| crystal | space group | case | lab value | theory | theoretical energy gap [eV] |
|---|---|---|---|---|---|
| MgGeN2 | P3m1 | at 6 GPa | MgGeN2 (Pna21): band gap 4.28 eV (film, optical transmittance) | DFT (PBEsol) | 0.39 |
| trigonal ordered CuIn0.5Al0.5O2 | P-3m1, trigonal | uniaxial [0001] strain of -1.5%, laterally clamped | - | hybrid DFT (HSE06) | 2.08 |
| α-gallium sesquioxide | - | uniaxial [11-20] strain of +2.4%, laterally clamped | unstrained Ga2O3 (α, corundum, R-3c): band gap 5.1 eV | HSE06@PBE | 4.08 |
| TaCrN2 | P4/mmm | +4.5% biaxial strain in the (001) plane | - | DFT-LDA | 0.00 |